CsHF [C2/m], +1.5% uniaxial strain along [100], other dimensions held by PET-OMAD-S (machine-learned potential) -> E(ε) − E(0) 0.624 meV per atom, σ$_{uniaxial}$ (tensile > 0) 0.564 GPa
B$_5$N$_3$PAs [Imm2], at 8 GPa by GW (G0W0 from HSE06) -> calculated E$_g$ 1.51 eV
Ca$_3$GeO [Imma], biaxially strained by +0.75% in the (001) plane by r2SCAN -> calculated minimum direct band gap 0.373 eV; vs expt.: unstrained Ca3GeO (Imma): band gap = 0.8 eV (powder, diffuse reflectance)
CsIrTe$_2$ [P6$_3$/mmc] by WC -> directional harmonic mean hole mass ⟨1/m$_h$*⟩⁻¹ 1.000 m0
2H-tungsten diselenide, uniaxial [11$\bar{2}$0] strain of +3% by rev-vdW-DF2 -> atomic volume 21.0 Å³ per atom; vs expt.: unstrained WSe2 (P63/mmc): volume = 20.26 Å³/atom (diffraction)
GaAl$_6$P$_4$As$_3$ [R3m], biaxially strained by -1% in the (11$\bar{2}$0) plane by r2SCAN -> E(ε) − E(0) 2.403 meV per atom, ⟨σ$_∥$⟩ (tension positive) -1.806 GPa
La2FeZnO6 [R-3] by r2SCAN-L -> net magnetization 0.20 Bohr magnetons per atom
CoPt$_4$Ni [P4/mmm], uniaxial [100] strain of +2.25% by EAM (force field) (remark: without LO-TO splitting) -> highest optical phonon frequency at Γ 235 1/cm
SrAu$_2$Zn [R$\bar{3}$m] by r2SCAN -> DOS within ~0.2 eV of E$_F$ 0.365 states/eV per atom, mean Fermi speed 8.551 10⁵ m/s, ħω_p (directional average) 6.006 eV, ħω_p,ab 6.928 eV, ω$_p$ ∥ c 3.496 eV, orientationally averaged ρλ figure of merit 13.82 10⁻¹⁶ Ω m²
In$_4$Ga$_3$N$_7$ [R3m] by r2SCAN -> atomic volume 13.8 Å³ per atom
CuGeF$_6$ [P$\bar{1}$] by SevenNet-0 (machine-learned potential) -> atomic volume 12.7 Å³ per atom
Ag$_2$Cu$_5$Al [I4/mmm] by LDA -> DOS within ~0.2 eV of E$_F$ 0.263 states/eV per atom